We ran DFT-PBE on TaNbO$_{5}$ in No. 63 and found that its unit-cell edge length a is 7.462 angstrom, its lattice parameter b is 9.632 angstrom, its c-axis lattice parameter is 7.466 angstrom, its volumetric mass density is 4.380 g/cc, its average nearest-neighbor distance ⟨d$_{NN}$⟩ is 1.916 angstrom and its min. Ta–1NN distance is 1.893 angstrom.
We ran DFT-PBEsol on Heusler Ni$_{2}$ZnGe and found that its unit-cell edge length a is 5.728 angstrom, its volumetric mass density is 9.025 g/cc and its average nearest-neighbor distance ⟨d$_{NN}$⟩ is 2.480 angstrom.
We ran DFT-PBE on PbSb2O6-type SrSb$_{2}$O$_{6}$ in No. 162 and found that its unit-cell edge length a is 5.353 angstrom, its c-axis lattice parameter is 5.464 angstrom, its volumetric mass density is 5.231 g/cc and its average nearest-neighbor distance ⟨d$_{NN}$⟩ is 2.084 angstrom. Experimentally, SrSb2O6 (P-31m) has a = 5.272, c = 5.366 Å.
When PtMoSe$_{4}$ in No. 156 is calculated with rev-vdW-DF2, the unit-cell edge length a is 3.550 angstrom, the c-axis lattice parameter is 11.79 angstrom, the volumetric mass density is 7.832 g/cc and the average nearest-neighbor distance ⟨d$_{NN}$⟩ is 2.544 angstrom.
We ran DFT-PBEsol on In$_{2}$GeSiO$_{7}$ in No. 8 (-0.8% (100) biaxial strain) and found that its unit-cell edge length a is 6.649 angstrom, its lattice parameter b is 8.700 angstrom, its c-axis lattice parameter is 4.810 angstrom, its volumetric mass density is 5.393 g/cc, its average nearest-neighbor distance ⟨d$_{NN}$⟩ is 1.760 angstrom and its min. Ge–1NN distance is 1.744 angstrom.
When ordered YRe$_{2}$Si$_{0.5}$Ge$_{0.5}$C in No. 38 (+2.4% (001) biaxial strain) is calculated with DFT-PBE, the unit-cell edge length a is 7.553 angstrom, the lattice parameter b is 4.063 angstrom, the c-axis lattice parameter is 10.68 angstrom, the volumetric mass density is 10.61 g/cc, the average nearest-neighbor distance ⟨d$_{NN}$⟩ is 2.227 angstrom and the min. Y–1NN distance is 2.800 angstrom.
When Hf$_{2}$Zr$_{3}$VN$_{6}$ in No. 5 (+1.5% [010] uniaxial strain) is calculated with DFT-r2SCAN, the unit-cell edge length a is 5.498 angstrom, the lattice parameter b is 9.738 angstrom, the c-axis lattice parameter is 5.471 angstrom, the volumetric mass density is 9.204 g/cc, the average nearest-neighbor distance ⟨d$_{NN}$⟩ is 2.228 angstrom and the min. Hf–1NN distance is 2.205 angstrom.
We ran PBE+U on double perovskite Gd$_{2}$CoMnO$_{6}$ and found that its unit-cell edge length a is 5.358 angstrom, its lattice parameter b is 5.646 angstrom, its c-axis lattice parameter is 9.322 angstrom and its lattice parameter β (conventional cell) is 124.9 degrees. Experimentally, it has a = 5.316 Å (on the paper's own axes).